| Formula | Space group | System | Theory | Remark | Result | measured |
|---|---|---|---|---|---|---|
| Cs2K2ZnAs2 | R-3m | - | r2SCAN | - | lowest zone-center optical phonon frequency (negative if imaginary) 34.88 1/cm | - |
| As2Ca2CsRb | P4mm | - | PBEsol | - | lowest zone-center optical phonon frequency (negative if imaginary) 45.28 1/cm; mean clamped-ion dielectric constant 6.140; directionally averaged long-wavelength refractive index 2.478 | - |
| LiNbO3-type magnesium metatitanate | - | +2% equibiaxial strain in (10-10) | HSE06 | - | volume per atom 10 A^3/atom | unstrained MgTiO3 (R-3): volume 10.26 Å³/atom (diffraction) |
| CoKO2 | P4/nmm | -2% equibiaxial strain in (001) | PET-OMat-S (machine-learned potential) | not the ground state | volume per atom 15 A^3/atom | unstrained CoKO2 (P4/nmm): volume 14.36 Å³/atom (diffraction) |
| Al3As2Sb | I-4m2 | +2.25% equibiaxial strain in (110) | r2SCAN | - | ε⊥ (normal to the (110) plane) -2.162 % | - |
| InO6ScZn3 | R3m | P = 2 GPa | PBEsol | - | volume per atom 12 A^3/atom | - |
| CaSe2Sn | P4/mmm | - | SCAN | - | volume per atom 27 A^3/atom | - |
| CMoNRu | Amm2 | - | PBEsol | - | lowest zone-center optical phonon frequency (negative if imaginary) -56.74 1/cm | - |
| zinc-blende GaSb | F-43m | - | LDA | - | volume per atom 28 A^3/atom | - |
| O6Sc2Sr3 | I4/mmm | +2.4% equibiaxial strain in (001) | r2SCAN | - | static dielectric constant 41 | - |
| CaGeIn | P63/mmc | - | PBEsol | - | ρλ figure of merit for c-axis transport 16.60 10⁻¹⁶ Ω m² | - |
| Ba3O9Sc4 | R-3 | - | HSE06 | - | enthalpy of formation -3.4 eV per atom | - |